Computed values

According to r2SCAN, tetragonal Hf2ZrN4 in I-42d has a G-modulus of 115 GPa and a tensile modulus of 290 GPa.
At the HSE06 fit to orders, Monte Carlo level, monoclinic vanadyl difluoride (VOF2) in Cc (transition: Néel) shows a Néel temperature from HSE06 energy mapping of 15 K.
According to r2SCAN, orthorhombic CuBSeS in I212121 has a G-modulus of 60 GPa and a tensile modulus of 151 GPa.
According to r2SCAN+rVV10, trigonal germanium ditelluride (GeTe2) in P-3m1 has a ΔHf of 0.05 eV per atom.
As measured, CdF2 (Fm-3m) has a volume of 13.03 Å³/atom (diffraction). At the r2SCAN level, CdF2 in P42/mnm shows an atomic volume of 15.3 Å^3/atom.
At the HSE06 level, YAgHg2F8 in I-4m2 shows a calculated smallest direct gap of 2.47 eV.
According to r2SCAN+rVV10, monoclinic Tl3PmS3 in P21/m has a B0 of 22 GPa.
At the r2SCAN level, orthorhombic La2Ni in Pnma shows an atomic volume of 27.0 Å^3/atom.
At the r2SCAN level, tetragonal YBi(PO4)2 in I-4m2 shows a G-modulus of 49 GPa and a tensile modulus of 132 GPa.
At the r2SCAN+rVV10 level, cubic LiScSe2 in Fd-3m shows a density of 4.30 g/cm3, an E_compound − E_competing phases of -69 meV atom⁻¹ and a cohesive energy Ec of 4.65 eV per atom.
When FeAs (Pnma) is measured, the bulk modulus is 113.5 GPa (orthorhombic MnP-type, powder, 300 K, x-ray diffraction in diamond anvil cell). According to r2SCAN, MnP-type FeAs in Pnma has a B0 of 95 GPa.
According to r2SCAN, tetragonal Co2Al3 in I4/mmm has a density of 5.42 g/cm3, an E_compound − E_competing phases of 19 meV atom⁻¹, a cohesive energy Ec of 4.50 eV per atom and a density of states at the Fermi energy of 0.24 per eV per atom.
According to diffusion Monte Carlo on cohesion (with LDA's fixed nodes, against r2SCAN), monoclinic BaSrMgSi2O7 in P21 has a change in cohesive energy on going from DFT to diffusion QMC of -0.01 eV per atom.
According to r2SCAN, Cu2GeSeS2 in Cmc21 has a magnetization M of 0.00 μB/atom.
At the r2SCAN level, the (33-1) surface of CdZn2O3 in Cc shows a surface energy of 1.06 J m-2.
According to r2SCAN, orthorhombic Sc3GeSe2 in Immm has a B0 of 84 GPa.
At the r2SCAN+rVV10 level, rhombohedral K3B6O10Br (11-20) in R3m shows a surface energy of 0.79 J m-2.
At the r2SCAN+U level, PbSb2O6-type manganese antimonate shows a B0 of 130 GPa.
According to r2SCAN, the (0001) surface of CoMnN2 in R3m has a surface energy of 1.06 J m-2.
According to derived from diffusion Monte Carlo on cohesion (with LDA's fixed nodes) and from the RPA on formation and cohesion (on r2SCAN's orbitals), monoclinic CaMgF4 in C2/c has a cohesive-energy deficit in the random-phase approximation (RPA) of 0.20 eV per atom.
At the r2SCAN+rVV10 level, tetragonal Al2SiSe (110) in I-42d shows a valence band maximum below the vacuum level of 5.31 eV.
According to r2SCAN+rVV10, Cs2Na2B10O17 in C2/c has a B0 of 43 GPa.
At the r2SCAN level, the (201) surface of Sc4SiS2 in Cmmm shows a surface energy of 0.79 J m-2.
According to r2SCAN+DMFT at 600 K, paramagnetic, orthorhombic yttrium nickelate perovskite (double counting: following, bands: r2scan, kelvin: 600) has a largest dynamically screened local magnetic moment along a single axis in the paramagnetic phase (DMFT) of 1.59 μB and a maximum root-mean-square z component of the instantaneous local moment in DMFT of 1.73 μB.
According to HSE06+D3, orthorhombic Na2PdS2 in Cmc21 has an atomic volume of 18.6 Å^3/atom.
According to diffusion Monte Carlo on cohesion (with LDA's fixed nodes, against r2SCAN), orthorhombic LiCaN in Pnma has a change in cohesive energy on going from DFT to diffusion QMC of -0.13 eV per atom.
According to r2SCAN, monoclinic Hf2CoAs (10-1) in P21/m has a surface energy of 1.67 J m-2.
At the r2SCAN level, tetragonal MnCuAl2 (100) in I4/mmm shows a work function of 4.57 eV.
According to HSE06, rhombohedral Mg2MnWO6 in R3 has a calculated smallest direct gap of 3.43 eV, a density of 5.86 g/cm3 and an E_compound − E_competing phases of 16 meV atom⁻¹.
At the G0W0 with the Wannier-Mott model (from r2SCAN) level, monoclinic InTeSe in P21/c (remark: estimated for the indirect exciton, with the direct one at 1.46 eV, and with the binding by the Wannier-Mott model) shows a calculated optical gap E_opt from G_0W_0 plus the Bethe-Salpeter equation of 1.32 eV.
According to HSE06, orthorhombic Li3CaCuN2 in Imma has a calculated smallest direct gap of 1.32 eV.
At the r2SCAN level, DyTi2Ir2 in I4/mmm shows a B0 of 157 GPa.